DFT results

Compound & Symmetry & Case & Functional & Remark & Result & experimental value \\
\hline
CdHg2Zn2O5 & R3m & - & HISS+SOC & - & calculated minimum direct band gap 1.142 eV; harmonic average of the effective mass of holes over crystal directions 0.677 m_e & - \\
Ba2SrLu4O9 & R3 & - & PBEsol & - & calculated energy gap 3.44 eV & - \\
rhombohedral MgPb₂Se₅Sn₂ & R3m & - & rMS-RPBEl & - & V/N 27.2 Å³/atom & - \\
ScCu5S & P4/mmm & - & SevenNet-l3i5 (machine-learned potential) & - & lowest zone-centre optic mode frequency (negative when imaginary) 71.71 cm^-1 & - \\
trigonal CdSSe₃Zn₃ & P3m1 & on the lattice of MgZn3SSe3 & r²SCAN+D4 & - & calculated minimum direct band gap 1.505 eV & - \\
monoclinic CaHf₂O₇Zr & C2 & - & r2SCAN & - & formation enthalpy -3.59 eV per atom & - \\
TiTeSe2S2 & P-1 & +2.4% biaxial strain in the (100) plane & r²SCAN+D3(BJ) & - & strain energy Es 6.500 meV per atom; mean in-plane stress σ∥ (positive = tensile) 1.748 GPa & - \\
tetragonal AuGa₂Zr & P4/mmm & - & r2SCAN & - & density of states within about 0.2 eV of the Fermi energy 0.342 states/eV per atom; average vF 6.755 10⁵ m/s; ħω_p (directional average) 5.112 eV; bare in-plane plasma frequency ωp,ab 4.822 eV; intraband plasma energy for polarisation parallel to the c axis 5.648 eV; ⟨ρλ⟩ (orientational average) 14.72 10⁻¹⁶ Ω m² & - \\
MgSnF6 & Fm-3m & - & MS1 & doubtful & harmonic average of the effective mass of holes over crystal directions 2.889 m_e & - \\
trigonal CSi₁₁ & P3m1 & - & PET-MAD-S 1.6 (machine-learned potential) & - & formation enthalpy 0.18 eV per atom & - \\
Ca4N2HBr & R-3m & - & r2SCAN & doubtful & harmonic average of the effective mass of holes over crystal directions 2.915 m_e & - \\
BaSrS2O8 & P-3m1 & - & PBEsol & - & V/N 16.7 Å³/atom & - \\
tetragonal AlGeMn₂ & I4mm & - & HSE06 & doubtful: the cells may be in different spin or electronic states, so their differences needn't come from the stated change & density of states within about 0.2 eV of the Fermi energy 0.242 states/eV per atom; average vF 3.674 10⁵ m/s & - \\
orthorhombic Ni₆TaV & Cmmm & - & PET-OMAD-S (machine-learned potential) & without LO-TO splitting & highest-frequency Γ mode without LO–TO splitting 281 cm^-1 & - \\
PbSnSSe & C2/m & - & SevenNet-0 (machine-learned potential) & - & lowest zone-centre optic mode frequency (negative when imaginary) -65.77 cm^-1 & - \\
trigonal O₈P₂SrTi & P-3 & - & BLYP & - & V/N 13.8 Å³/atom & O8P2SrTi (C2/c): volume = 12.90 Å³/atom (293 K, diffraction) \\